Calculated properties

Task: estimate the TPSS result for TiPd$_{3}$Si$_{3}$Ge (space group Pm).
Answer: density of states within about 0.2 eV of the Fermi level 0.510 states/eV per atom

Q: What does DFT (PBE) give for hexagonal K$_{3}$Bi (space group P6$_{3}$/mmc)?
A: The volume is 43.4 Å³/atom.
When it is measured, the volume is 45.17 Å³/atom (diffraction).

Q: What does PBE+rVV10L give for MnFe (space group P4/mmm) (remark: doubtful)?
A: The volume is 10.3 Å³/atom.

Q: What does r2SCAN meta-GGA give for Pt$_{2}$MgCoO$_{4}$ (space group P2/m)?
A: The spin polarisation near the Fermi level is -34.60 % and the largest spin moment on one atom is 0.215 μB.

Q: What does GFN1-xTB (tight binding) give for Ga3PAs2 (space group Cm)?
A: The energy relative to the Cm order with 44% unlike pairs is 2.415 meV/atom.

Task: estimate the r2SCAN meta-GGA result for K$_{2}$CuNiF$_{6}$ (space group P4mm).
Answer: largest spin moment on one atom 1.770 μB

Task: estimate the HSE06@PBE result for SrH$_{2}$ (space group Pnma) (in the BaH$_{2}$ lattice).
Answer: calculated band gap 4.11 eV

Task: estimate the PBE+D3(BJ) result for ZnAl$_{2}$SnO$_{6}$ (space group P$\bar{3}$m1) (ε$_{biax}$ = +1% in the (0001) plane).
Answer: energy relative to the unstrained cell 2.003 meV/atom and mean in-plane stress, positive in tension 2.793 GPa

Task: estimate the MACE-MPA-0 (machine-learned potential) result for KAs$_{2}$ (space group Fd$\bar{3}$m) (remark: without LO-TO splitting).
Answer: highest zone-center phonon frequency 136 cm-1

Task: estimate the DFT (PBE) result for CuSbF$_{4}$ (space group R$\bar{3}$m).
Answer: calculated smallest direct gap 1.026 eV

Task: estimate the MACE-MPA-0 (machine-learned potential) result for YAl$_{3}$O$_{6}$ (space group R3) (-1.2% [0001] uniaxial strain) (remark: without LO-TO splitting).
Answer: highest zone-center phonon frequency 742 cm-1

Task: estimate the PBE0 result for TiSi$_{2}$O$_{6}$ (space group C2) (-3.6% [010] uniaxial strain).
Answer: calculated band gap 6.67 eV

Task: estimate the PW91 result for CsCl-type IrGa (space group Pm$\bar{3}$m).
Answer: volume 14.5 Å³/atom
In the lab, it shows a volume of 13.55 Å³/atom (diffraction).

Task: estimate the PBE+D3(BJ) result for W$_{2}$Mo$_{2}$S$_{7}$Se (space group P3m1) ((0001)-plane biaxial strain: -1.5%, cell clamped out of plane).
Answer: hole mass (harmonic mean over directions) 0.898 m_e, energy relative to the unstrained cell 7.837 meV/atom and mean in-plane stress, positive in tension -4.641 GPa

Task: estimate the SevenNet-0 (machine-learned potential) result for YAg2 (space group I4/mmm).
Answer: volume 21.9 Å³/atom

Task: estimate the DFT (PBEsol) result for SrCuP (space group P6$_{3}$/mmc).
Answer: lattice constant a 4.060 Å, lattice constant c 8.433 Å, density 5.026 g/cm³ and mean distance to the nearest neighbour 2.613 Å
As measured, it has a = 4.146, c = 8.376 Å (X-ray diffraction).

Task: estimate the DFT (PBE) result for Y$_{3}$Ni$_{6}$Si$_{2}$ (space group Im$\bar{3}$m) (-1.2% [111] uniaxial strain).
Answer: energy relative to the unstrained cell 1.503 meV/atom

Q: What does HSE06@PBE give for NaLiNb$_{2}$O$_{6}$ (space group R3) (ε$_{biax}$ = +1.5% in the (11$\bar{2}$0) plane)?
A: The calculated band gap is 4.99 eV.

Task: estimate the DFT (PBE) result for WMoN$_{2}$ (space group P3m1) (ε$_{biax}$ = +1% in the (10$\bar{1}$0) plane) (remark: doubtful).
Answer: mean Fermi velocity 3.470 10⁵ m/s

Task: estimate the SevenNet-0 (machine-learned potential) result for HfMo$_{3}$N$_{4}$ (space group P2/m).
Answer: shear modulus (Hill average) 127.1 GPa, Young's modulus (Hill average) 337.8 GPa, Poisson's ratio (Hill average) 0.329, longitudinal speed of sound in a polycrystal 6.933 km/s, transverse speed of sound in a polycrystal 3.499 km/s and elastic Debye temperature 534.3 K

Task: estimate the PET-OMat-S (machine-learned potential) result for Ga2PAs (space group Pmn21).
Answer: formation energy -0.36 eV/atom

Task: estimate the SevenNet-l3i5 (machine-learned potential) result for AgCu$_{5}$I$_{6}$ (space group Pm) (+0.75% [010] uniaxial strain).
Answer: energy relative to the unstrained cell 0.166 meV/atom and uniaxial stress, positive in tension 0.243 GPa

Task: estimate the DFT-LDA result for Na$_{3}$Cd (space group Fm$\bar{3}$m).
Answer: calculated band gap 0.00 eV

Task: estimate the HSE06 hybrid DFT result for rock salt LiCl (space group Fm$\bar{3}$m) (ε$_{biax}$ = +2% in the (111) plane).
Answer: calculated band gap 7.53 eV
In experiments on unstrained LiCl (NaCl structure, Fm-3m), the band gap is 9.5 eV (approximate value).

Q: What does vdW-DF2 give for In$_{3}$GaSe$_{4}$ (space group I$\bar{4}$2m) (ε$_{biax}$ = +1% in the (001) plane)?
A: The calculated band gap is 0.00 eV.

Task: estimate the DFT (PBEsol) result for Al6N5Sb (space group Cm).
Answer: density of states within about 0.4 eV of the Fermi level 0.107 states/eV per atom

Q: What does DFT (PBEsol) give for Ge$_{4}$S$_{2}$SeTe (space group Cm) (+3% [001] uniaxial strain) (remark: doubtful: the gap is so narrow that the bands may be inverted)?
A: The mean electron effective mass is 0.17 m_e.

Q: What does DFT (PBE) give for FeRu (space group Pm-3m)?
A: The density of states within about 0.2 eV of the Fermi level is 1.273 states/eV per atom, the mean Fermi velocity is 4.045 10⁵ m/s, the spin polarisation near the Fermi level is -19.35 % and the largest spin moment on one atom is 2.436 μB.

Task: estimate the rigid-ion Morse (force field) result for SnSiO$_{4}$ (space group P2$_{1}$2$_{1}$2).
Answer: volume 10.1 Å³/atom

Task: estimate the DFT-LDA result for CuMnTe$_{2}$ (space group R$\bar{3}$m).
Answer: calculated band gap 0.00 eV

Task: estimate the PET-OMAD-S (machine-learned potential) result for gray antimony (Sb).
Answer: shear modulus (Hill average) 25.07 GPa, Young's modulus (Hill average) 61.78 GPa, elastic constant C11 82.65 GPa, elastic constant C12 25.00 GPa, elastic constant C13 23.49 GPa and elastic constant C33 48.48 GPa
As measured, it has a shear modulus of 20.6 GPa, a Young's modulus of 78 GPa (rhombohedral), a C11 of 99.4 GPa (single crystal, 298 K), a C12 of 34.5 GPa (single crystal, 295 K), a C13 of 26.1 GPa (trigonal, single crystal, 293 K) and a C33 of 42.7 GPa (trigonal, single crystal, 298 K, adiabatic).

Q: What does PET-MAD-S 1.6 (machine-learned potential) give for rammelsbergite (NiAs$_{2}$) ((001)-plane biaxial strain: +1.6%, cell clamped out of plane)?
A: The energy relative to the unstrained cell is 6.933 meV/atom and the mean in-plane stress, positive in tension is 4.104 GPa.